With GW (G₀W₀@PBE), we obtain for Cs2PbSnI6 (P4/m) a calculated band gap Eg of 1.31 eV. As measured, CsPb0.5Sn0.5I3 (alloy, Pnma) has a band gap of 1.34 eV (film, optical absorption).